formula & space group & theory & result & experimental value \\
\hline
GdRh2Si2 & I4/mmm & r2SCAN+D4 & m_spin(Gd) 7.14 μB & - \\
monoclinic GaTe & C2/m & vdW-DF-cx & heat of formation -0.31 eV/atom & formation enthalpy = -78.8 kJ/mol (298 K, calorimetry) \\
cubic nickel(II) orthosilicate & Fd-3m & DFT (PBEsol) & elastic constant C33 356 GPa; elastic constant C44 85.0 GPa; elastic constant C66 85.0 GPa & C44 = 106 GPa (single crystal, 293 K, Brillouin spectroscopy) \\
C15 ZrFe2 & - & DFT (r2SCAN) & m_spin(Fe) 2.52 μB & ordered moment = 1.56 μB (MgCu2 type, for Fe) \\